Task: estimate the HSE06 result for ordered CdS<sub>0.75</sub>Te<sub>0.125</sub>Se<sub>0.125</sub> in Pm, No. 6.
Answer: calculated smallest valence-to-conduction band gap at the same k-point 1.871 eV and directionally averaged hole effective mass (harmonic mean) 0.429 m_e

Task: estimate the LDA result for selenium dioxide in P4<sub>2</sub>/mbc, No. 135 (-3% (001) biaxial strain).
Answer: calculated smallest valence-to-conduction band gap at the same k-point 3.373 eV

Q: What does r2SCAN+rVV10 give for Sn<sub>2</sub>ZrS<sub>2</sub>Se<sub>4</sub> in P-3m1, No. 164 (at the lattice parameters of Sn<sub>2</sub>TiS<sub>2</sub>Se<sub>4</sub>)?
A: The calculated smallest valence-to-conduction band gap at the same k-point is 1.045 eV.

Task: estimate the HSE06 result for ordered Na<sub>0.5</sub>Cs<sub>0.5</sub>LaTe<sub>2</sub> in P2/m, No. 10.
Answer: calculated smallest valence-to-conduction band gap at the same k-point 2.215 eV

Task: estimate the HSE06 result for ordered BaCa<sub>2</sub>PSb<sub>0.5</sub>As<sub>0.5</sub> in I4mm, No. 107.
Answer: calculated smallest valence-to-conduction band gap at the same k-point 2.513 eV

Task: estimate the PBEsol result for CaAl2As2 in R-3m (remark: doubtful: the gap is so narrow that the bands may be crossed or inverted).
Answer: calculated smallest valence-to-conduction band gap at the same k-point 0.895 eV

Task: estimate the vdW-DF3-opt2 result for Ca<sub>2</sub>AuSb in Fm-3m, No. 225.
Answer: calculated smallest valence-to-conduction band gap at the same k-point 0.252 eV

Q: What does HSE12s give for Cu2GeS2Te in Imm2 (-2% uniaxial strain along [010])?
A: The calculated smallest valence-to-conduction band gap at the same k-point is 1.516 eV.

In the lab, SnS2 (P-3m1) shows a smallest direct gap of 2.88 eV (CdI2 type (C6), direct transition, optical absorption).
Task: estimate the DD-RSH-CAM result for 1T-tin disulfide.
Answer: calculated smallest valence-to-conduction band gap at the same k-point 3.003 eV

Q: What does GW (G0W0@r2SCAN) give for CsYIn<sub>2</sub>I<sub>4</sub>Br<sub>2</sub> in P1, No. 1 (+2% [001] uniaxial strain)?
A: The calculated smallest valence-to-conduction band gap at the same k-point is 4.013 eV.

Q: What does GW (G0W0@r2SCAN) give for RbPbTlBr6 in P312 (+1.5% biaxial strain in the (11-20) plane, other dimensions held)?
A: The calculated smallest valence-to-conduction band gap at the same k-point is 3.707 eV.

Experiment gives Se (P3121) a smallest direct gap of 1.95 eV (at an unstated temperature).
Task: estimate the LDA (VWN) result for selenium in P3<sub>1</sub>21, No. 152.
Answer: calculated smallest valence-to-conduction band gap at the same k-point 0.629 eV

Task: estimate the BEEF-vdW result for Sr<sub>3</sub>Al<sub>2</sub>As<sub>3</sub>P in C2, No. 5 (+2.4% [100] uniaxial strain).
Answer: calculated smallest valence-to-conduction band gap at the same k-point 1.331 eV

Q: What does HSE06 give for Cd<sub>2</sub>YPO<sub>6</sub> in R-3, No. 148?
A: The calculated smallest valence-to-conduction band gap at the same k-point is 3.616 eV.

Q: What does HSE06 give for Al<sub>3</sub>PSb<sub>2</sub> in P3m1, No. 156?
A: The calculated smallest valence-to-conduction band gap at the same k-point is 0.998 eV.

Q: What does DD-RSH-CAM give for InGa2AlP4 in P-42m (on the lattice of InGa2AlAs4)?
A: The calculated smallest valence-to-conduction band gap at the same k-point is 1.655 eV.